First-principles data

According to DFT (r2SCAN), Co at the Ni position (Co_{Ni}) (next to 1 Bi, 3 Sb and 4 Sc) in rhombohedral BiNi2Sc2Sb (R3m) (1 out of 8) has a unit cell dimension a of 4.340 Å, a lattice constant c of 21.38 Å, a doped-site bond distance d_avg, averaged over the 8 nearest neighbours of 2.629 Å and a relative variation of the volume per atom of -0.019 %.

At the r2SCAN+D3(BJ) level, triclinic Bi3SbS2Te4 (P1) shows a unit cell dimension a of 4.241 Å, a b-axis lattice constant of 7.300 Å and a lattice constant c of 10.43 Å.

According to DFT (r2SCAN), orthorhombic Al6Mn has a unit cell dimension a of 7.478 Å, a b-axis lattice constant of 6.399 Å and a lattice constant c of 8.744 Å. Measurements on Al6Mn (Cmcm) find a = 7.552, b = 6.498, c = 8.87 Å (on the paper's own axes).

According to DFT (r2SCAN), S substituting for O in Zr6NO (R32) (1 in 4) (remark: doubtful: a label or description may not fit the structure that was computed) has a unit cell dimension a of 5.688 Å, a lattice constant c of 31.88 Å, a doped-site bond distance d_avg, averaged over the 6 nearest neighbours of 2.472 Å and a relative variation of the volume per atom of 2.638 %.

According to DFT-PBEsol, a (11-20) film of Ta4SnC2P (about 8 Å thick (on the ordered crystal's own axes)) has a unit cell dimension a of 5.611 Å, a b-axis lattice constant of 12.62 Å, a mean nearest-neighbor separation of 2.266 Å and a geometric thickness (center to center of the outermost atoms) of 6.886 Å.

According to DFT (r2SCAN), As at the Sn position (As_{Sn}) (next to 1 Ge, 1 Si and 2 Sn) in triclinic SnGe2Si4 (P1) (1 out of 4) has a unit cell dimension a of 3.967 Å, a b-axis lattice constant of 6.887 Å, a lattice constant c of 11.97 Å, a doped-site bond distance d_avg, averaged over the 4 nearest neighbours of 2.551 Å and a relative variation of the volume per atom of -1.512 %.

At the DFT (r2SCAN) level, In at the Ge position (In_{Ge}) (site 6 of 9) in trigonal Ge9Si7 (P3m1) (1 out of 27) shows a unit cell dimension a of 3.927 Å, a lattice constant c of 25.95 Å, a doped-site bond distance d_avg, averaged over the 4 nearest neighbours of 2.556 Å and a relative variation of the volume per atom of 0.779 %.

According to DFT (r2SCAN), cubic Ru7Lu4Ge6 (Im-3m) has a unit cell dimension a of 8.239 Å. In experiments on it, a = 8.239 Å (diffraction).

According to DFT (r2SCAN), hexagonal Mn2W (P6_3/mmc) has a unit cell dimension a of 4.675 Å and a lattice constant c of 7.690 Å.

According to DFT (r2SCAN), Al at the Ga position (Al_{Ga}) (site 2 of 6) in trigonal Ga3P2As (P3m1) (1 out of 24) has a unit cell dimension a of 3.893 Å, a lattice constant c of 19.26 Å, a doped-site bond distance d_avg, averaged over the 4 nearest neighbours of 2.398 Å and a relative variation of the volume per atom of 0.059 %.

According to DFT (r2SCAN), tetragonal Cu4Ni3Co (P4mm) has a unit cell dimension a of 3.523 Å and a lattice constant c of 7.100 Å.

According to DFT (r2SCAN), Cd substituting for Ga in GaAl3As2Sb2 (P3m1) (1 in 4) has a unit cell dimension a of 4.180 Å, a lattice constant c of 13.91 Å, a doped-site bond distance d_avg, averaged over the 4 nearest neighbours of 2.660 Å and a relative variation of the volume per atom of 0.878 %.

At the DFT (r2SCAN) level, tetragonal Zn4CaGe3 (P4/mmm) shows a unit cell dimension a of 4.311 Å and a lattice constant c of 8.013 Å.

At the DFT (r2SCAN) level, triclinic SbAlTe3 (P-1) shows a unit cell dimension a of 4.081 Å, a b-axis lattice constant of 8.264 Å, a lattice constant c of 11.02 Å, a ρ of 4.760 g/cm^3, a mean nearest-neighbor separation of 2.731 Å and a minimum nearest-neighbour distance of 2.544 Å.

At the DFT-PBEsol level, cubic Ba2NaO6At (Fm-3m) shows a unit cell dimension a of 8.458 Å, a ρ of 6.626 g/cm^3, a mean nearest-neighbor separation of 2.212 Å and an average distance from Ba to its 12 nearest neighbors of 2.993 Å.

At the DFT (r2SCAN) level, rhombohedral OsNbLi2O6 (R-3) (remark: not the ground state) shows a unit cell dimension a of 5.121 Å and a lattice constant c of 13.63 Å.

According to r2SCAN+rVV10, S at the Se position (S_{Se}) in monoclinic CrSeI (P2_1/m) (1 out of 8) has a unit cell dimension a of 6.511 Å, a b-axis lattice constant of 3.749 Å, a lattice constant c of 6.590 Å, a doped-site bond distance d_avg, averaged over the 3 nearest neighbours of 2.363 Å and a relative variation of the volume per atom of -0.461 %.

According to DFT (r2SCAN), trigonal In2Ag3AuNi6 (P3m1) has a unit cell dimension a of 4.934 Å, a lattice constant c of 8.963 Å, a ρ of 9.688 g/cm^3, a mean nearest-neighbor separation of 2.546 Å and an average distance from In to its 9 nearest neighbors of 2.729 Å.

At the DFT (r2SCAN) level, Li at the Hg position (Li_{Hg}) in monoclinic HgCd3S3Se (Cm) (1 out of 4) shows a unit cell dimension a of 15.50 Å, a b-axis lattice constant of 4.174 Å, a lattice constant c of 7.255 Å, a doped-site bond distance d_avg, averaged over the 4 nearest neighbours of 2.466 Å and a relative variation of the volume per atom of -1.643 %.

At the DFT (r2SCAN) level, Ge at the In position (Ge_{In}) (site 1 of 2) in tetragonal GaInAs2 (I-42m) (1 out of 8) shows a unit cell dimension a of 5.889 Å, a lattice constant c of 23.44 Å, a doped-site bond distance d_avg, averaged over the 4 nearest neighbours of 2.536 Å and a relative variation of the volume per atom of -0.394 %.

At the DFT (r2SCAN) level, Ta at the Y position (Ta_{Y}) (3-fold site) in orthorhombic GaIr2Y5 (Fmmm) (1 out of 20) shows a unit cell dimension a of 10.90 Å, a b-axis lattice constant of 10.86 Å, a lattice constant c of 13.08 Å, a doped-site bond distance d_avg, averaged over the 3 nearest neighbours of 2.570 Å and a relative variation of the volume per atom of -1.560 %.

At the DFT (r2SCAN) level, I substituting for Se (site 2 of 3) in a sheet of Mo2Se3Te (1 in 18) shows a unit cell dimension a of 3.402 Å, a b-axis lattice constant of 5.888 Å, a geometric thickness (center to center of the outermost atoms) of 3.582 Å, a doped-site bond distance d_avg, averaged over the 3 nearest neighbours of 2.765 Å and a relative variation of the area per atom of 1.528 %.

According to DFT (r2SCAN), orthorhombic SnInAgCuNi2 (Amm2) has a unit cell dimension a of 4.200 Å, a b-axis lattice constant of 5.460 Å, a lattice constant c of 9.069 Å, a ρ of 8.341 g/cm^3, a mean nearest-neighbor separation of 2.534 Å and an average distance from In to its 6 nearest neighbors of 2.676 Å.

At the DFT (r2SCAN) level, cubic GaMg6O8 (Fm-3m) shows a unit cell dimension a of 8.398 Å.